Calculated properties

NiAu3 (P4/mmm, no. 123), biaxially strained by -1.5% in the (001) plane
functional: HSE
volume: 15.7 Å³/atom

CoRh2Zn (P4/mmm, no. 123)
functional: r²SCAN
net moment: 0.92 μB/atom

NbW2 (C2/m, no. 12)
functional: HSE
lowest optical phonon at the zone centre (negative if imaginary): 158.7 cm⁻¹

Mg2GeZnO4 (Pmm2, no. 25), same cell size and shape as Mg2SnZnO4
functional: HSE
calculated band gap: 2.38 eV

hexagonal Co3N
functional: rMS-RPBEl
volume: 9.5 Å³/atom

ZrTaTi2Si4 (Pm, no. 6)
functional: GGA-PBEsol
volume: 15.3 Å³/atom

BaCaTi2O6 (R3, no. 146)
functional: GW (G₀W₀@r2SCAN)
calculated band gap: 5.35 eV

Ti2NbB2 (P4/mbm, no. 127)
functional: GGA-PBEsol
energy of formation: -0.61 eV/atom

CdHgMg5S7 (R3m, no. 160)
functional: GGA-PBEsol
remark: without LO-TO splitting
top optical phonon: 403 cm-1

Cs4AuCuAs2 (C2/m), at 4 GPa
functional: r²SCAN
remark: doubtful
static permittivity: 11.3

CuAu-ordered AgInSe2
functional: HSE
calculated smallest direct gap: 0.771 eV
lab value: AgInSe2 (chalcopyrite, I-42d): band gap = 1.24 eV (direct)

Rb3GaP2O8 (C2/m)
functional: GGA-PBEsol
static permittivity: 10.0

CdGeN2 (I-4m2, no. 119)
functional: HISS
calculated smallest direct gap: 2.546 eV
elastic constant C11: 78.78 GPa
elastic constant C12: 16.97 GPa
elastic constant C13: 65.79 GPa
elastic constant C33: 205.9 GPa
elastic constant C44: -24.80 GPa

Sc3TiN4 (Cmmm, no. 65)
functional: PBEsol+SOC
density of states within about 0.2 eV of the Fermi level: 0.181 states/eV per atom

rhombohedral BaTiO3 (R3m, no. 160)
functional: PET-OMAD-S (machine-learned potential)
mean lattice thermal conductivity at 300 K: 6.743 W/(m K)
lattice thermal conductivity across the c axis at 300 K: 7.020 W/(m K)
lattice thermal conductivity along the c axis at 300 K: 6.188 W/(m K)
mean lattice thermal conductivity at 300 K with a single isotope of each element: 6.768 W/(m K)
lab value: BaTiO3 (P4mm): thermal conductivity = 0.048 W/(cm K) (polycrystal, 300 K), thermal conductivity = 4.2 W/(m K) (single crystal, in the basal plane, 295 K, scanning thermal microscopy), thermal conductivity = 2.7 W/(m K) (single crystal, along c, 295 K, scanning thermal microscopy)

CsNaMoCl6 (P312)
functional: r²SCAN
lattice constant a: 6.830 Å
lattice constant c: 7.624 Å
density: 2.504 g/cm³
mean distance to the nearest neighbour: 2.559 Å

KMgRhCl6 (P312)
functional: evGW0@PBEsol
calculated band gap: 4.38 eV

Cu2InAuSn2 (P-4m2, no. 115)
functional: r²SCAN
remark: without LO-TO splitting
top optical phonon: 183 cm-1

SrMgPtGe2 (I-4m2, no. 119), +2.25% equibiaxial strain in (001), other strain components zero
functional: r²SCAN
mean distance to the nearest neighbour: 2.768 Å
shortest distance from Pt to its first shell of neighbours: 2.651 Å
longest distance from Pt to its first shell of neighbours: 2.651 Å

LiNiBr4 (I-4, no. 82)
functional: r2SCAN0
remark: not the ground state
calculated band gap: 3.06 eV

Ag3AuC4N4S4 (Pm)
functional: r²SCAN
volume: 20.1 Å³/atom

A15 Cr3Si, biaxially strained by -3% in the (111) plane
functional: HSE
density of states within about 0.2 eV of the Fermi level: 0.483 states/eV per atom
energy relative to the unstrained cell: 35.64 meV/atom
mean in-plane stress, positive in tension: -18.14 GPa

BaMgS2O8 (P-3m1, no. 164)
functional: DFT-LDA
energy of formation: -2.53 eV/atom

HfTi5Mo2Ga4 (C2/m, no. 12), biaxially strained by +0.8% in the (001) plane
functional: HSE
calculated band gap: 0.00 eV